[DFT (PBEsol)] InGaAs2 (space group P3m1): formation energy = -0.22 eV/atom
[r2SCAN meta-GGA] tetragonal yttrium orthotantalate (space group I-4m2, #119) (remark: doubtful: it includes the strain energy of another functional's geometry): formation energy = -3.46 eV/atom; vs experimental value: YTaO4 (M' monoclinic, P2/c): formation enthalpy = -2067 kJ/mol (powder, 298 K, oxide melt solution calorimetry with literature oxide enthalpies)
[MACE-MPA-0 (machine-learned potential)] tetragonal Cd4GeS3Te2 (space group I4mm, #107): formation energy = -0.36 eV/atom
[revTPSS] monoclinic SSb2Te2 (space group Cm, #8) (remark: doubtful: it includes the strain energy of another functional's geometry): formation energy = -0.13 eV/atom
[DFT (PBE)] rhombohedral Al2As3Ga3P2 (space group R3m, #160): formation energy = -0.45 eV/atom
[PW91] orthorhombic Mg3Pd5 (space group Pbam, #55) (remark: doubtful: it includes the strain energy of another functional's geometry): formation energy = -0.67 eV/atom
[DFT (PBE)] orthorhombic Ni3RuSi8 (space group Cmmm, #65) (remark: doubtful: it includes the strain energy of another functional's geometry): formation energy = -0.32 eV/atom
[DFT (PBE)] perovskite SrTaNO2 (space group I4/mcm) (remark: doubtful: it includes the strain energy of another functional's geometry): formation energy = -2.36 eV/atom
[DFT (PBEsol)] trigonal C4Nb4Ta3W (space group P3m1, #156): formation energy = -0.55 eV/atom
[r2SCAN meta-GGA] Pt2Pd2GeSi3 (space group Pm) (remark: doubtful: it includes the strain energy of another functional's geometry): formation energy = -0.57 eV/atom
[DFT (PBE)] orthorhombic GeNbO3 (space group Amm2, #38): formation energy = -1.83 eV/atom
[DFT-LDA] GaAl2B2N5 (space group R3m), R3m order with 12% unlike pairs (remark: doubtful: it includes the strain energy of another functional's geometry): formation energy = -1.17 eV/atom
[DFT (PBEsol)] SnBi2S2Te2 (space group I-4m2) (remark: doubtful: it includes the strain energy of another functional's geometry): formation energy = -0.14 eV/atom
[PET-OMat-S (machine-learned potential)] orthorhombic Al9NbTaTi (space group Fmm2, #42): formation energy = -0.38 eV/atom
[PET-OMat-S (machine-learned potential)] monoclinic AlInN8Sc2Y4 (space group Pm, #6): formation energy = -1.41 eV/atom
[MACE-MPA-0 (machine-learned potential)] monoclinic silver gallium ditelluride (space group C2/m, #12): formation energy = -0.17 eV/atom; vs experimental value: AgGaTe2 (I-42d): formation enthalpy = -140.2 kJ/mol, or -0.3633 eV/atom
[MACE-MPA-0 (machine-learned potential)] rhombohedral AgAl (space group R-3m, #166): formation energy = -0.05 eV/atom
[DFT (PBE)] InSi2VO8 (space group I-4m2): formation energy = -2.09 eV/atom
[DFT (PBEsol)] In2BP2As (space group P3m1): formation energy = 0.16 eV/atom
[PET-MAD-S 1.6 (machine-learned potential)] tetragonal GeIn2S2Te2 (space group I-4m2, #119): formation energy = -0.27 eV/atom
[DFT (PBEsol)] orthorhombic HgPbTe3Zn (space group Imm2, #44): formation energy = -0.17 eV/atom
[DFT-LDA] GeTiO4 (space group Cmmm): formation energy = -2.69 eV/atom
[PET-MAD-S 1.6 (machine-learned potential)] trigonal Al2InN4Sc (space group P3m1, #156): formation energy = -1.23 eV/atom
[DFT (PBE)] orthorhombic Hf2NbO8Zr (space group Amm2, #38) (remark: doubtful: it includes the strain energy of another functional's geometry): formation energy = -3.17 eV/atom